Calculated properties

Si$_2$CGe (P3m1), neutral $\mathrm{V_{Si}}$ (site 3 of 6), supercell size: 36 atoms
functional: PBEsol
average outward displacement of the defect's nearest neighbors: 0.071 angstrom
maximum host-atom displacement Δr$_{max}$: 1.912 angstrom

TaNbC$_2$ (R-3m)
functional: PBE
average DOS within approximately ±0.4 eV of the Fermi level: 0.336 states/eV per atom

Cd$_2$PCl(11-20) (R3m), 8.6-Å-thick slab
functional: WC
theoretical smallest direct gap: 0.987 eV

Cs$_2$ZrF$_6$(10-10) (P-3m1), 16.1-Å-thick slab
functional: HSE06@PBE
IP: 9.03 eV

AuAg$_3$(0001) (P6$_3$/mmc), 4.7-Å-thick slab
functional: PBEsol
remark: doubtful
average DOS within approximately ±0.2 eV of the Fermi level: 0.273 states/eV per atom

Al$_6$P$_3$Sb$_2$As (C2), neutral $\mathrm{P_{Sb}}$, 36-atom supercell, elemental reference states
functional: PET-OMAD-S (machine-learned potential)
formation energy: -1.02 eV

CdHfCl6 (R3), sheet, 3 layers
functional: HSE06
remark: doubtful: the reference from which the result counts may be unsound
IP: 8.93 eV

PdAuSn2 (P-3m1)
functional: PBEsol
a: 4.151 angstrom
cell length c: 5.608 angstrom
density ρ: 10.73 g/cm3
average nearest-neighbor distance ⟨d$_{NN}$⟩: 2.752 angstrom
min. internuclear distance: 2.735 angstrom

Ba$_3$Ti$_2$NbO$_9$ (P-3m1)
functional: PBEsol
average DOS within approximately ±0.4 eV of the Fermi level: 0.195 states/eV per atom

CaBe2Ge2-type LaNi$_2$As$_2$
functional: PBEsol
a: 4.214 angstrom
cell length c: 9.373 angstrom
density ρ: 8.104 g/cm3
average nearest-neighbor distance ⟨d$_{NN}$⟩: 2.539 angstrom
min. internuclear distance: 2.375 angstrom
experiment: c = 9.47 Å (tetragonal CaBe2Ge2-type, diffraction)

3R-MoSSe (R3m), sheet, 1 layer
functional: rev-vdW-DF2
theoretical smallest direct gap: 1.680 eV

K$_2$Sb$_2$HfS$_6$(10-10) (P-3), 17.6-Å-thick slab
functional: B3LYP+D3(BJ)
IP: 4.77 eV

Li$_4$Zn$_4$AsP$_3$ (P-43m), $\mathrm{Sn_{As}}$, 1 out of 4
functional: PBE
remark: doubtful
energy of substitution: 2.06 eV

W$_2$MoSi$_6$(001) (Immm), 19.4-Å-thick slab
functional: LDA
electron work function: 4.93 eV

SnHf$_2$O$_6$ (C222)
functional: rSCAN
remark: doubtful: it includes the strain energy of another functional's geometry
formation energy: -2.84 eV atom⁻¹

α-PbO2-type GeO$_2$ (Pbcn), $\mathrm{N_{O}}$, 1 out of 16
functional: r2SCAN
total spin magnetic moment of the cell: 0.999 μ_B

TiW (Cmmm), (010) surface, 9.0 Å film
functional: PBE
electron work function: 4.18 eV

ZrTiGe$_2$Si$_2$(100) (C2), 4.4-Å-thick slab
functional: PBEsol
average nearest-neighbor distance ⟨d$_{NN}$⟩: 2.490 angstrom
z$_{max}$ − z$_{min}$ of the slab's atomic positions: 4.165 angstrom
min. internuclear distance: 2.411 angstrom

Fe2SSe (P4/nmm), Sb substituting for Se, under +1.5% of biaxial strain in the (001) plane, 25% Sb
functional: rev-vdW-DF2
a: 3.654 angstrom
cell length c: 10.57 angstrom
mean distance between the dopant and its 4 nearest neighbours: 2.525 angstrom

Hf2ZrSe6 (C2/m), sheet, 3 layers
functional: PBE+D3(BJ)
IP: 5.44 eV

BiSbSe$_2$Te (R3m), free-standing 2D crystal, 2-layer
functional: PBEsol+D3(BJ)
IP: 5.19 eV

GeSi2O6 (C2), neutral Ge-on-Si antisite, 36-atom cell, from the pure elements
functional: WC
remark: doubtful: it includes the strain energy of another functional's geometry
formation energy: 3.69 eV

PbSn$_4$SeTe$_4$ (I4/mmm)
functional: PBEsol
bulk elastic modulus: 48 GPa

Hf$_2$SnS$_2$Se$_4$ (Cm)
functional: PBE+D3(BJ)
mean atomic volume: 24.1 Å^3/atom

Ge$_2$SbAlTe$_5$ (P3m1), $\mathrm{Cd_{Al}}$, 1 out of 4
functional: rev-vdW-DF2
remark: doubtful: it includes the strain energy of another functional's geometry
energy of substitution: 0.51 eV

TiZr$_3$SSe$_7$ (P3m1), neutral $\mathrm{V_{Zr}}$ (site 2 of 3), supercell size: 36 atoms
functional: PBE+D3(BJ)
average DOS within approximately ±0.4 eV of the Fermi level: 0.437 states/eV per atom

CdZn$_2$S$_3$(100) (I-4m2), 3.9-Å-thick slab
functional: PBE
IP: 5.96 eV

TiNbO$_4$ (P-42$_1$m), neutral $\mathrm{Ti_{Nb}}$, supercell size: 24 atoms
functional: rSCAN
remark: doubtful
average DOS within approximately ±0.4 eV of the Fermi level: 0.450 states/eV per atom

W$_3$SeS$_5$, free-standing 2D crystal
functional: r2SCAN
remark: doubtful: it includes the strain energy of another functional's geometry
formation energy: -0.84 eV atom⁻¹

α-TiCl$_3$ (R-3)
functional: rev-vdW-DF2
average DOS within approximately ±0.4 eV of the Fermi level: 0.633 states/eV per atom
spin polarization near the Fermi level: 89.13 %
largest atomic spin magnetic moment: 0.834 μ_B

wurtzite MgSe(11-20), 10.6-Å-thick slab
functional: revTPSS
electron affinity: 3.14 eV

GaSb3SeTe5 (Pm)
functional: PBE
a: 7.396 angstrom
b-axis length: 4.197 angstrom
cell length c: 10.54 angstrom
density ρ: 5.948 g/cm3
average nearest-neighbor distance ⟨d$_{NN}$⟩: 2.883 angstrom
angle between the a and c axes of the conventional cell: 100.7 deg